First-principles data

In experiments on BeO (P63mc), the band gap is 10.6 eV. At the GW (G0W0 from HSE06) level, zinc blende beryllia shows a computed band gap E_g of 10.00 eV. At the PBEsol level, Ag3NiCu2Sn2 (Amm2) shows a formation enthalpy of 0.04 eV per atom. As measured, PtAl (P213) has a formation enthalpy of -199.9 kJ/mol (quoted from the de Boer and Pretorius compilations). According to MS-PBEl, B20 PtAl (P213) has a formation enthalpy of -1.13 eV per atom. According to PBEsol, Sr₂SnO₃Se (Ama2) has a formation enthalpy of -2.06 eV per atom. According to PBEsol, MoPd3 (I4/mmm) has a Debye characteristic temperature from elastic data of 405.2 K. At the HSE12s level, SrMgZnSi₂ (I4̄m2) (lattice fixed to that of SrAgZnSi₂) shows a computed band gap E_g of 0.00 eV. According to HSE06, HfPdAgAl (F4̄3m) has a formation enthalpy of -0.54 eV per atom. According to r²SCAN, SrRhGa (P4/nmm) has a formation enthalpy of -0.70 eV per atom. At the MS1 level, Nb₄CN (Cmmm) (lattice fixed to that of Hf₄CN) shows an average DOS within approximately ±0.2 eV of the Fermi level of 0.729 states/eV per atom. At the HISS level, VSnS₂Te₂ (P3m1) shows a maximum local spin moment of 1.978 μ_B. At the LDA level, Nb₃TeSe₈ (C2/m) (remark: doubtful: it includes the strain energy of another functional's geometry) shows a mixing energy relative to TeSe₂ and NbSe₂ in the C2/m structure of 75.67 meV/atom. According to M05, MgIn2O4 (Fd-3m) (on the lattice of CdIn2O4) has a computed band gap E_g of 4.10 eV. According to PBEsol, Au2ZnSb (R3m) has an atomic volume of 20.2 Å3/atom. At the rev-vdW-DF2 level, Zn₄Se₃Te (Cm) shows a conduction-band effective mass of 0.07 m_0. According to r2SCAN+D3(BJ)-ATM, In₄Al₃Sb₆As (R3m) has an atomic volume of 31.3 Å3/atom. According to r²SCAN, ScCuS₂ (R3m) has a formation enthalpy of -1.49 eV per atom. In experiments on unstrained ZnSnP2 (I-42d), the band gap is 1.66 eV (298 K, direct). At the LDA level, chalcopyrite-type zinc tin phosphide (+1.5% [110] uniaxial strain) shows a computed E_g^dir of 0.572 eV. At the r²SCAN level, Ba₂P₂O₇ (barium diphosphate) (C2/m) (lattice fixed to that of Sr₂P₂O₇) shows an avg. NN distance r_NN of 1.720 Å and an average distance from the Ba site to its 6 nearest neighbors of 2.630 Å. According to LDA, BaAuO₂ (C2/m) has an average DOS within approximately ±0.4 eV of the Fermi level of 1.036 states/eV per atom. According to HSE06, SrPdSn3 (I4mm) has a computed band gap E_g of 0.00 eV. At the PBEsol level, YSc₂In₂N₅ (Cm) shows an atomic volume of 12.4 Å3/atom. At the PBEsol level, Sr2PtH4 (I4/mmm) shows a hole effective mass (harmonic mean over directions) of 0.538 m_0, a G_VRH of 26.89 GPa, a VRH Young's modulus of 67.91 GPa, an elastic stiffness constant C11 of 90.69 GPa and an elastic stiffness constant C12 of 25.49 GPa. Measurements on ZnSe (F-43m) find a volume of 22.55 Å³/atom (diffraction). At the PBEsol level, ZnSe (P42/mnm) shows an atomic volume of 23.5 Å3/atom. At the MACE-MPA-0 (machine-learned potential) level, Al₂AsSb (P3m1) (-1% isotropic strain within the (0001) plane) shows an E_strained − E_unstrained of 1.918 meV/atom and an average in-plane normal stress (+ tensile, − compressive) of -1.187 GPa. At the BEEF-vdW level, Ti₂PtCuIn₂ (P6̄m2) shows a formation enthalpy of -0.27 eV per atom. At the PBEsol level, Cs₂Co₄Se₃S (Amm2) shows a lowest optical-branch frequency at the BZ center (negative for an imaginary mode) of 62.23 cm⁻¹. At the BLYP level, NaAlSe₂ (C2/c) shows a computed band gap E_g of 2.54 eV. At the PBEsol level, CrPdFeNi3 (R3m) (remark: not the ground state) shows a bulk modulus of 180 GPa. At the TM level, K₄HClBr₂ (P2/m) (+0.75% isotropic strain within the (001) plane) shows a computed E_g^dir of 3.896 eV. At the HISS level, La₅C (R3̄m) shows a computed band gap E_g of 0.00 eV. At the PET-OMAD-S (machine-learned potential) level, NiBi₂ (C2/m) (under 1 GPa pressure) shows a lowest optical-branch frequency at the BZ center (negative for an imaginary mode) of 55.53 cm⁻¹. According to PBEsol, BaBO₃ (P1) (under 4.5 GPa pressure) (remark: without LO-TO splitting) has a highest-frequency Γ mode without LO–TO splitting of 1411 cm⁻¹.